Calculations on CsSrICl2 [P4mm] with PET-OMat-S+D3(BJ) (machine-learned potential) (remark: doubtful: the cell and its end members may not have kept one structure) yield an energy of mixing from CsSrCl3 and CsSrI3 in the P1 structure of -4.723 meV/atom. Calculations on Zn substituting for Ni in NiSi2 [Fm-3m] (12.5% Zn) with DFT (PBE) yield a density of states within about 0.4 eV of the Fermi level of 0.318 states/eV per atom. Calculations on Ba5Si3 [P4/ncc, tetragonal] with MACE-MPA-0 (machine-learned potential) yield a formation energy of -0.34 eV/atom. Experiment gives it a formation enthalpy of -339 kJ/mol, or -0.439 eV per atom (give or take 0.054, by Knudsen effusion). With PW91, we obtain for wurtzite AlN(10-10) surface [P63mc, hexagonal] (5.4-Å-thick slab) an ionization potential of 5.72 eV. When AlN (P63mc) is measured, the ionisation energy is 9.5 eV (air-exposed epitaxial film, unchanged after sputter and anneal, synchrotron ARUPS). With DFT (LDA), we obtain for ZrTi2N3(110) surface [I4/mmm, tetragonal] (6.6-Å-thick slab) a density of states within about 0.2 eV of the Fermi level of 0.401 states/eV per atom. Calculations on D019 MoCo3(0001) surface (6.1-Å-thick slab) with DFT (r2SCAN) (remark: doubtful) yield a magnetic moment of 0.57 μB/atom. Calculations on AcH2 [Fm-3m, cubic] with DFT (PBEsol) yield a density of states within about 0.4 eV of the Fermi level of 0.290 states/eV per atom. With PBE+D3(BJ), we obtain for a freestanding sheet of ordered Sb2Se1.5Te1.5 [P-1, triclinic] (1 monolayer) an ionization potential of 4.95 eV. With DFT (LDA), we obtain for TaSiAs [P4/nmm, tetragonal] a density of states within about 0.2 eV of the Fermi level of 0.248 states/eV per atom. With hybrid DFT (HSE06), we obtain for neutral Se on the S site (Se_S) (site 2 of 2) in Sn6S3SeTe2 [P-1, triclinic] (cell size N_atoms = 24) (remark: doubtful: the step to a band edge, which was taken from another method's bands, may not hold here) a computed gap between filled and empty levels of 0.000 eV. With DFT (PBEsol), we obtain for Cu substituting for Pt in Pt2Si [I4/mmm] (1 in 16) a density of states within about 0.4 eV of the Fermi level of 0.277 states/eV per atom. With DFT (PBEsol), we obtain for MgZnF4 [I41md] a formation energy of -2.93 eV/atom. With PW91, we obtain for ordered LaMg0.5Zn0.5 [P4/mmm, tetragonal] (remark: doubtful: it includes the strain energy of another functional's geometry) an energy of mixing from LaZn and LaMg in the Pm-3m structure of 27.77 meV/atom. With PBE+D3(BJ), we obtain for a freestanding sheet of InSbTe3 [R3m, rhombohedral] (1 monolayer) (remark: doubtful) an ionization potential of 4.80 eV. Calculations on Hg6SeTe5(010) surface [Cm, monoclinic] (13.7-Å-thick slab) with PBE+D3 (remark: doubtful: it includes the strain energy of another functional's geometry) yield a surface energy of 0.25 J/m2. With DFT (PBE), we obtain for Hf on the Sc site (Hf_Sc) in Sc2InN3 [Immm, orthorhombic] (1-in-10 replacement) a computed widest gap near the Fermi level of 1.138 eV and a computed gap between filled and empty levels of 0.000 eV. Calculations on ScIn2GaO6(11-20) surface [P-6m2, hexagonal] (6.9-Å-thick slab) with SevenNet-l3i5 (machine-learned potential) yield a surface energy of 1.03 J/m2. Calculations on hexagonal La2O2S(11-20) surface (10.2-Å-thick slab) with DFT (PBE) yield an ionization potential of 4.16 eV. With hybrid DFT (HSE06), we obtain for a freestanding sheet of PbSnS2 [P21/m, monoclinic] (layer count 2) an electron affinity of 2.51 eV. With DFT (PBEsol), we obtain for neutral S on the Cd site (S_Cd) (site 2 of 3) in ordered Zn0.25Cd0.75S [Cm, monoclinic] (32-site supercell, all Δμ = 0 relative to the elemental phases) a formation energy of 2.80 eV. Calculations on Pd2Pt4Ge3(010) surface [Amm2, orthorhombic] (11.6-Å-thick slab) with DFT (PBE) yield a work function of 5.01 eV. With RPBE, we obtain for zinc-blende ZnTe a volume of 30.5 Å³/atom. Experimentally, ZnTe (F-43m) has a volume of 28.22 Å³/atom (diffraction). With DFT (PBEsol), we obtain for a neutral H interstitial in NiO [R-3m] (28-atom cell, O-rich) a formation energy of 1.54 eV. Calculations on Pb3ZrTi2O9 [Pm, monoclinic] with PBE0 yield a computed widest gap near the Fermi level of 4.052 eV and a computed gap between filled and empty levels of 4.052 eV.